Calculated properties

1. ordered In0.1Ga0.1Al0.8As (Cm), +1% biaxial strain in the (100) plane: PBE electron effective mass m* 0.08 m0
2. Sc2O3 (C2/m), at 4 GPa: PBEsol cell volume per atom 11.6 Å³ per atom [experiment: Sc2O3 (Ia-3) at ambient pressure: volume 11.96 Å³/atom (diffraction)]
3. WSSe (P-6m2): GFN1-xTB (tight binding) cell volume per atom 17.9 Å³ per atom
4. HfSn2S5Se, two-dimensional structure, -1.2% biaxial strain in its plane: PBEsol mean nearest-neighbor separation 2.543 Å, vertical distance between the top and bottom atoms 3.128 Å, minimum distance from Sn to its nearest neighbors 2.535 Å, longest Sn–neighbour distance in the first coordination sphere 2.653 Å
5. ordered CuI0.25Cl0.75 (P-43m), -2% biaxial strain in the (111) plane: MACE-MPA-0 (machine-learned potential) (remark: without LO-TO splitting) highest optical phonon frequency at Γ 204 cm-1
6. La3Ta2N3O4 (I-4m2), -1.5% uniaxial strain along [110]: PW91 average DOS within approximately ±0.4 eV of the Fermi level 0.261 states/eV per atom
7. MnFeNi (P3m1): SevenNet-0 (machine-learned potential) lowest optical-branch frequency at the BZ center (negative for an imaginary mode) 127.8 cm-1
8. Eu2Hg6Zn3 (R-3c): PBE+U calculated E_CBM − E_VBM over the mesh k-points only (may exceed the true E_g, taken as 0 if below 0.1 eV) 0.00 eV
9. K2NbBiO6 (R3): PBEsol enthalpy of formation -1.90 eV atom⁻¹
10. TiSnS4 (Imma), +2% uniaxial strain along [100]: PBE (remark: doubtful: the gap is so narrow that the bands may be crossed or inverted) calculated E_g (direct) 0.072 eV
11. HfZrO4 (Pmn21): PBE cell volume per atom 13.0 Å³ per atom
12. CdGa2S4 (Fd-3m): PBEsol electron effective mass m* 0.11 m0 [experiment: CdGa2S4 (I-4): electron mass 0.21 m_e (single crystal, along c, 10 K, analysis of measured exciton spectra)]